Calculated properties

formula; symmetry; case; method; remark; result; observed
Ti5WCu2; I4/mmm; -; rev-vdW-DF2; -; electronic density of states near the Fermi level (within about 0.2 eV) 1.336 states/eV per atom; -
monoclinic ZrTiTe4; C2/m, No. 12; ε_[100] = +1.2%, uniaxial; rev-vdW-DF2; -; electronic density of states near the Fermi level (within about 0.2 eV) 0.417 states/eV per atom; -
tetragonal SnPb2CGe2; I-4m2, No. 119; [001], [110] shear strain component = +3.6%; PBEsol+D3(BJ); -; electronic density of states near the Fermi level (within about 0.2 eV) 0.277 states/eV per atom; -
orthorhombic In2S (indium(I) sulfide); Cmcm, No. 63; -4.5% (001) biaxial strain; SCAN+rVV10; -; "electronic density of states near the Fermi level (within about 0.2 eV) 0.206 states/eV per atom; E(ε) − E(0) 52.21 meV per atom; average of the two in-plane principal stresses (tension taken as positive) -8.079 GPa"; -
orthorhombic Hf3VSi4; Pmmm, No. 47; -; DFT-PBEsol; -; electronic density of states near the Fermi level (within about 0.2 eV) 0.564 states/eV per atom; -
hexagonal ScCuGe; P-62m, No. 189; -; r2SCAN+rVV10; -; electronic density of states near the Fermi level (within about 0.2 eV) 0.151 states/eV per atom; -
orthorhombic PdPt5Ag2; Immm, No. 71; -; DFT (r2SCAN); -; electronic density of states near the Fermi level (within about 0.2 eV) 0.862 states/eV per atom; -
tetragonal NbWV2Ge2; P4mm, No. 99; -; optB88-vdW; -; electronic density of states near the Fermi level (within about 0.2 eV) 0.752 states/eV per atom; -
tetragonal TaNb2Al; P4/mmm, No. 123; -; DFT (r2SCAN); -; "electronic density of states near the Fermi level (within about 0.2 eV) 0.578 states/eV per atom; direction-averaged Drude plasma frequency 3.915 eV; bare in-plane plasma frequency ωp,ab 3.729 eV; Drude plasma energy ħω_p along the c axis 4.262 eV; direction-averaged resistivity scaling figure of merit (ρ0λ) 14.57 10⁻¹⁶ Ω m²; basal-plane resistivity scaling figure of merit (ρ0λ) 16.80 10⁻¹⁶ Ω m²"; -
tetragonal V3TiRh2; P4mm, No. 99; -; DFT-PBEsol; -; "electronic density of states near the Fermi level (within about 0.2 eV) 1.228 states/eV per atom; modulus of rigidity (Hill average) 69.59 GPa; Hill-averaged Young's modulus 188.7 GPa; C11 283.6 GPa; C12 212.1 GPa; C13 160.6 GPa"; -
Mo; Im-3m; +1.5% uniaxial strain along [001]; DFT (LDA); -; "electronic density of states near the Fermi level (within about 0.2 eV) 0.648 states/eV per atom; average Fermi velocity 7.702 10⁵ m/s; direction-averaged Drude plasma frequency 8.578 eV; bare in-plane plasma frequency ωp,ab 8.606 eV; Drude plasma energy ħω_p along the c axis 8.520 eV; direction-averaged resistivity scaling figure of merit (ρ0λ) 6.034 10⁻¹⁶ Ω m²"; "Mo (Im-3m): product of resistivity and mean free path = 6.2 10⁻¹⁶ Ω m² (film, 295 K, by Fuchs' model, Fuchs-Sondheimer fit of resistivity against thickness); unstrained Mo (Im-3m): plasma energy = 7.5 eV, plasma energy = 7.46 eV (Drude fit by eye to infrared optical constants), plasma energy = 7.46 eV (by Drude fit to optical constants)"
tetragonal TiPtCu2; P4/mmm, No. 123; cell parameters taken from HfPtCu2; AM05+SOC; -; "electronic density of states near the Fermi level (within about 0.2 eV) 1.345 states/eV per atom; highest spin moment of any atom 0.364 μ_B; maximum absolute local orbital moment 0.013 μ_B"; -
orthorhombic Ca2Rh2Zn; Immm, No. 71; -; DFT (LDA); -; electronic density of states near the Fermi level (within about 0.2 eV) 0.598 states/eV per atom; -
Mo2Pt3Ag3; Amm2; -; BLYP; -; electronic density of states near the Fermi level (within about 0.2 eV) 1.102 states/eV per atom; -
hexagonal LaAuSn; P6_3mc, No. 186; +2% equibiaxial strain in (0001), other strain components zero; DFT-PBEsol; doubtful: the average over energy may be far from the value at the Fermi level itself, and can even change the other way; electronic density of states near the Fermi level (within about 0.2 eV) 0.225 states/eV per atom; -
tetragonal Mg3Ti4Al; P4/mmm, No. 123; cell parameters taken from Mg3Sc4Al; mBEEF; -; "electronic density of states near the Fermi level (within about 0.2 eV) 0.985 states/eV per atom; spin polarization near EF 26.93 %; highest spin moment of any atom 1.290 μ_B"; -